First-principles data

LaYTa2O8 [C2]
functional: DFT (r2SCAN)
V/N: 13 Å^3/atom

Co5GeSi4 [P4/m]
functional: DFT (r2SCAN)
V/N: 11 Å^3/atom

Sc2Pd3Au4 [C2/m]
functional: DFT (LDA)
V/N: 16 Å^3/atom

V7Mo2 [C2/m]
functional: DFT (r2SCAN)
V/N: 14 Å^3/atom

Ir3Zn [Imm2]
functional: DFT-PBEsol
V/N: 14 Å^3/atom

Ca4MgS5 [Immm]
functional: mBEEF
V/N: 23 Å^3/atom

Fe3Pd3PtNi2 [Cm]
functional: EAM (force field)
V/N: 13 Å^3/atom

CdZn3S4 [Cm]
functional: DFT (r2SCAN)
V/N: 21 Å^3/atom

La4PtAu3Ge8 [Cm]
functional: PET-MAD-S 1.6 (machine-learned potential)
V/N: 22 Å^3/atom

LaAuIn3 [Fmm2]
functional: PET-OMAD-S (machine-learned potential)
V/N: 25 Å^3/atom

ZrSiC2 [Cm]
functional: DFT-PBEsol
V/N: 13 Å^3/atom

Al5GaSe6 [Cm]
functional: DFT (LDA)
V/N: 24 Å^3/atom

Ti2Ag2Cu2AlGa [P-4m2]
functional: DFT (r2SCAN)
V/N: 15 Å^3/atom

EuNiSi2 [Cmcm]
functional: CHGNet 0.3.0 (machine-learned potential)
remark: not the ground state
V/N: 17 Å^3/atom

Ta3TiCu3 [P-6m2]
functional: DFT-PBEsol
V/N: 15 Å^3/atom

silicon monoselenide [Cmc2_1]
functional: r2SCAN+D4
V/N: 25 Å^3/atom

PtAuAg2 [R-3m]
functional: EAM (force field)
V/N: 16 Å^3/atom

NiO [P42/mmc]
functional: hybrid DFT (HSE06)
V/N: 10 Å^3/atom
lab value: NiO (Fm-3m): volume = 9.11 Å³/atom (diffraction)

YbOBr [P4/nmm]
functional: optB86b-vdW
V/N: 19 Å^3/atom
lab value: volume = 19.84 Å³/atom (diffraction)

MgIn2SnO6 [R3]
functional: DFT (LDA)
V/N: 12 Å^3/atom

W2S3Te [Cm]
functional: rVV10
V/N: 21 Å^3/atom

rock-salt magnesium telluride
functional: HSE12
V/N: 26 Å^3/atom
lab value: MgTe (P63mc): volume = 32.42 Å³/atom (diffraction)

Zr2Ni2Sb [P4/mbm]
functional: DFT-PBEsol
V/N: 17 Å^3/atom

ScZr3In3 [P6_3/m]
functional: DFT (r2SCAN)
V/N: 23 Å^3/atom

Ni3Al2 [Fdd2]
functional: DFT (r2SCAN)
V/N: 12 Å^3/atom

CuAgSiSe3 [P1]
functional: DFT-PBEsol
V/N: 22 Å^3/atom

ZrTi2In5 [I4/mmm]
functional: PET-OMat-S (machine-learned potential)
V/N: 21 Å^3/atom

Y3Au4Ga2 [C2/m]
functional: DFT (r2SCAN)
V/N: 21 Å^3/atom

RuIr2Co [P4/mmm]
functional: DFT-PBEsol
V/N: 13 Å^3/atom

Ti2CoNi3Al10 [Amm2]
functional: hybrid DFT (HSE06)
V/N: 14 Å^3/atom

HfGe [Fm-3m]
functional: r2SCAN+SOC
V/N: 20 Å^3/atom

In4Te3S [Fmm2]
functional: HISS
V/N: 31 Å^3/atom